According to vdW-DF, SrAl2TiO6 in R32 (3 GPa) has a hole mass (harmonic mean over directions) of 1.391 m_e.
At the GGA-PBE level, InGaO3 in R32 ((0001) biaxial strain, ε∥ = -2.25%, ε⊥ = 0) shows a mean in-plane stress, positive in tension of -11.13 GPa.
At the AM05 level, HfVPtSe6 in P3m1 shows a density of states within about 0.2 eV of the Fermi level of 0.583 states/eV per atom and a largest spin moment on one atom of 0.000 μB.
According to r²SCAN+rVV10, graphite (carbon) in P63/mmc (+0.5% (0001) biaxial strain) has a volume of 8.8 Å³/atom. As measured, unstrained C (P63/mmc) has a volume of 8.82 Å³/atom (diffraction).